Computed values

We ran HSE06 on TiGe4O10 (space group P-1) and found that its E$_{form}$ is -2.0 eV/atom.
Experimentally, Cu8GeS6 (Pmn21) has a formation enthalpy of -429 kJ/mol, or -0.296 eV/atom (298 K, EMF). When orthorhombic Cu$_{8}$GeS$_{6}$ is calculated with HSE06, the E$_{form}$ is -0.3 eV/atom.
Experiment gives Co3S4 (Fd-3m) a formation enthalpy of -359.2 kJ/mol (298 K). We ran BEEF-vdW on Co3S4 (space group Fd-3m) and found that its E$_{form}$ is -0.4 eV/atom.
When Y$_{3}$Ni$_{7}$B$_{2}$ (space group P6$_{3}$/mmc) is calculated with r2SCAN, the E$_{form}$ is -0.5 eV/atom.
In experiments on Mg2Si (Fm-3m), the formation enthalpy is -67 kJ/mol. We ran r2SCAN on antifluorite dimagnesium silicide (nonmagnetic calculation) and found that its E$_{form}$ is -0.2 eV/atom.
When Ti$_{4}$BN$_{3}$ (space group Pm$\bar{3}$m) is calculated with r2SCAN, the E$_{form}$ is -1.6 eV/atom.
We ran r2SCAN on AcMg$_{3}$Zn$_{2}$ (space group P6/mmm) and found that its E$_{form}$ is -0.2 eV/atom.
We ran r2SCAN on Ti$_{4}$CoBi$_{2}$ (space group I4/mcm) and found that its E$_{form}$ is -0.3 eV/atom.
When (NH$_{4}$)$_{8}$(TeBr$_{5}$Cl)(TeBr$_{6}$)$_{3}$ (space group P4mm) is calculated with HSE06+D3, the E$_{form}$ is -0.6 eV/atom.
When Rh$_{2}$CuSb (space group Fm$\bar{3}$m) is calculated with r2SCAN+rVV10, the E$_{form}$ is -0.3 eV/atom.
We ran r2SCAN+rVV10 on Hg$_{2}$ZnTeSe$_{2}$ (space group Cmc2$_{1}$) and found that its E$_{form}$ is -0.4 eV/atom.
We ran r2SCAN on LiLa4CoO8 (space group Cmmm) and found that its E$_{form}$ is -3.1 eV/atom.
When Ta8N11F (space group Pm) (no spin) is calculated with r2SCAN, the E$_{form}$ is -1.4 eV/atom.
We ran r2SCAN+rVV10 on TbSb$_{3}$Te$_{6}$ (space group P2$_{1}$/m) and found that its E$_{form}$ is -0.5 eV/atom.
Experiment gives Al2(SeO4)3 (phase not stated) a formation enthalpy of -2561.7 kJ/mol, or -1.5618 eV/atom (298.15 K, crystallinity not checked, solution calorimetry). When aluminium selenate (Al$_{2}$(SeO$_{4}$)$_{3}$) (space group R$\bar{3}$) is calculated with HSE06, the E$_{form}$ is -1.3 eV/atom.
We ran r2SCAN on SrRh6Si3As (space group P-6m2) and found that its E$_{form}$ is -0.8 eV/atom.